Calculated properties

Ca4Cu4SbAs3 (No. 107) (at 20 GPa) was studied in GGA-PBEsol (remark: without LO-TO splitting), where its highest-frequency Γ mode without LO–TO splitting equals 316 cm-1.

Within GGA-PBEsol, SrCaYAgSe4 (No. 10) (-1.6% biaxial strain in the (001) plane) is found to have a cell volume per atom of 24.9 Å³ per atom.

CsRb2K3TeS2Se3 (P1) was studied in GGA-PBEsol, where its formation energy equals -0.91 eV/atom.

Within r²SCAN, Mg3Hf4Zr2 (No. 2) (at 3 GPa) is found to have a cell volume per atom of 22.1 Å³ per atom.

Within OFR2, Sc3In2GaN6 (No. 156) is found to have a cell volume per atom of 14.2 Å³ per atom.

Au2N2C2SO (Pm) (+1% biaxial strain in the (001) plane) was studied in PET-OMat-S+D3(BJ) (machine-learned potential), where its wavenumber of the lowest-lying optical phonon at the Brillouin zone centre (negative if imaginary) equals 64.71 cm-1.

Within GGA-PBEsol, FeAl (No. 74) (at 4 GPa) is found to have a DOS within ~0.2 eV of EF of 0.811 states/eV per atom, a mean carrier speed at the Fermi energy of 1.748 10⁵ m/s and a largest on-site spin moment of 0.000 μ_B. Experiment gives FeAl (Pm-3m) at ambient pressure an ordered moment of 0 μB (for Fe).

Within GGA-PBEsol, spinel Mg2GeO4 (-1.5% uniaxial strain along [001]) is found to have a cell volume per atom of 10.0 Å³ per atom. In experiments on unstrained Mg2GeO4 (Fd-3m), the volume is 10.01 Å³/atom (diffraction).